First-principles data

Nickel replacing platinum in PtPd6Au [P4/mmm] (1 out of 4) was studied in HSEsol, where its mean density of states in a window of roughly ±0.4 eV centred on EF equals 0.569 states/eV per atom, its spin polarisation near the Fermi level equals -58.39 %, its net spin magnetic moment per cell equals 11.87 μ_B and its largest local spin magnetic moment μ_spin equals 1.471 μ_B.
BaAg2InSn [Imm2] was studied in PBEsol, where its min. optical phonon freq. at Γ (imag. as negative) equals 31.91 1/cm.
Within EAM (force field), Ti2Ni3Cu [P-3m1] is found to have an average volume per atom of 13.4 Å³/atom.
Within AM05, Nb9Ni2Pt16 [Immm] (close dopant pair) is found to have a mean density of states in a window of roughly ±0.4 eV centred on EF of 0.596 states/eV per atom.
Gallium replacing titanium in ordered Zr0.5Ti0.5Te2 [P2/m] (1 out of 4) was studied in HSE06 (remark: doubtful: it includes the strain energy of another functional's geometry), where its ΔE_sub equals 2.55 eV.
Within LDA, In8Ga4Sb5P7 [C2] (remark: doubtful: it includes the strain energy of another functional's geometry) is found to have a ΔEf of -0.15 eV per atom.
A neutral vacancy on the lanthanum sublattice in La2TeH4 [R-3m] (49 atoms per supercell, pure elements as reference) was studied in r2SCAN, where its energy of formation equals 9.18 eV.
Y5PdCu4 [P4/mmm] was studied in PET-OMAD-S (machine-learned potential) (remark: without LO-TO splitting), where its maximum zone-center phonon frequency (no LO-TO splitting) equals 170 1/cm.
Within r2SCAN, a neutral vacancy on the lanthanum sublattice (3-fold site) in La5Si2Te [Fmmm] (32 atoms per supercell, pure elements as reference) (remark: doubtful: this method may have relaxed the cell to another structure than the given one) is found to have an energy of formation of 1.45 eV.
Bismuth replacing vanadium in cubic HfV2O7 [Pa-3] (1 out of 8) was studied in HSEsol, where its calculated largest gap near EF equals 3.608 eV and its calculated E_LUMO − E_HOMO equals 3.608 eV.
Within HSE06, Zn substituting for Cu in KCuH2 [I-42d] (1 in 8) (remark: doubtful: it includes the strain energy of another functional's geometry) is found to have a ΔE_sub of 2.15 eV.
Within PET-OMAD-S (machine-learned potential), Zr8CN2 (001) [C2/m] (14.6-Å-thick slab) is found to have a γ_surf of 1.31 J m⁻².
Iodine replacing selenium (site 2 of 4) in NbW3Se8 [Pmm2] (1 out of 16) was studied in r2SCAN+D3(BJ), where its mean density of states in a window of roughly ±0.4 eV centred on EF equals 0.259 states/eV per atom.
Hafnium replacing titanium (site 3 of 3) in Ti5RhPd4 [P4/mmm] (1 out of 20) was studied in r2SCAN+SOC (remark: doubtful: it includes the strain energy of another functional's geometry), where its ΔE_sub equals 0.07 eV.
Within r2SCAN, Hf2Ti4In2C [I4/mmm] is found to have a unit-cell edge length a of 6.230 Å and a unit-cell edge length c of 8.147 Å.
Within r2SCAN, Bi2InS4Cl (010) [C2/m] (7.8-Å-thick slab) is found to have a calculated bandgap energy of 2.65 eV.
Within HSE06, a thin film exposing the (001) face of TiNiAl2 (ca. 12 Å thick, in the ordered crystal's own setting, outermost Al sites occupied by Ge) is found to have a mean density of states in a window of roughly ±0.2 eV centred on EF of 0.481 states/eV per atom.
NbTe4 [P4/mcc] was studied in r2SCAN, where its crystallographic density Dx equals 6.631 g/cm³, its nearest-neighbor distance averaged over all atoms equals 2.900 Å, its unit-cell edge length a equals 6.599 Å, its unit-cell edge length c equals 6.938 Å and its avg. distance from Nb to its 8 NNs equals 2.900 Å. Experimentally, it has a = 6.502, c = 6.836 Å (295 K, powder XRD).
CaZrIr4Si4 [P4/mmm] was studied in r2SCAN, where its mean density of states in a window of roughly ±0.4 eV centred on EF equals 0.282 states/eV per atom.
The neutral silicon self-interstitial in Ba5Ga5Si [P-6m2] (calculated in a cell of 33 atoms) was studied in HSE06, where its mean density of states in a window of roughly ±0.4 eV centred on EF equals 0.349 states/eV per atom.
Within r2SCAN, the (110) surface of Sc2TiRh3 [P4/mmm] (8.8 Å film) is found to have a work function φ of 4.09 eV.
Within r2SCAN, strontium replacing barium in BaAu2In [R-3m] (1 out of 8) is found to have a unit-cell edge length a of 4.787 Å, a unit-cell edge length c of 16.67 Å, an average nearest-neighbor distance at the 14-coordinate dopant site of 3.632 Å and a relative change in mean atomic volume of -1.008 %.
Mg2Sc2Co (001) [I4/mmm] (10.0-Å-thick slab) was studied in r2SCAN, where its work function φ equals 3.28 eV.
Cd2OSe (110) [I-42d] (3.9-Å-thick slab) was studied in HISS (remark: doubtful: it includes the strain energy of another functional's geometry), where its γ_surf equals 0.35 J m⁻².
ZnCdHg4Se2Te4 [C2] was studied in r2SCAN, where its effective mass of electrons equals 0.36 m_0.
Within r2SCAN, TiW6 (11-20) [R-3] (5.9-Å-thick slab) is found to have a γ_surf of 3.81 J m⁻².
Within HSE06+D3(BJ), ZrW2MoSe7S [Pm] (remark: doubtful: it includes the strain energy of another functional's geometry) is found to have a ΔEf of -0.78 eV per atom.
Within SevenNet-l3i5 (machine-learned potential), a neutral scandium-on-iridium antisite defect (4-fold site) in Sc2Ir5B2Si [P4/mbm] (40 atoms per supercell, pure elements as reference) is found to have an energy of formation of 0.94 eV.
Within r2SCAN, chlorine replacing selenium in AgAlSSe [I2_12_12_1] (1 out of 8) is found to have a unit-cell edge length a of 5.835 Å, a lattice constant b of 6.016 Å, a unit-cell edge length c of 10.55 Å, an average nearest-neighbor distance at the 4-coordinate dopant site of 2.986 Å and a relative change in mean atomic volume of 1.403 %.
Within r2SCAN+D3(BJ), ordered BiSe1.75S0.25 [Cm] (remark: doubtful) is found to have an effective mass of electrons of 0.24 m_0.
Ba2UCoO6 [Fm-3m] was studied in PBEsol (remark: doubtful), where its mean density of states in a window of roughly ±0.4 eV centred on EF equals 0.498 states/eV per atom and its spin polarisation near the Fermi level equals -63.15 %.
V3Cr3Ge2 (10-10) [R32] (5.6-Å-thick slab) was studied in PBEsol (remark: doubtful), where its nearest-neighbor distance averaged over all atoms equals 2.336 Å, its vertical distance between the film's topmost and bottommost nuclei equals 4.461 Å and its shortest interatomic distance d_min equals 2.127 Å.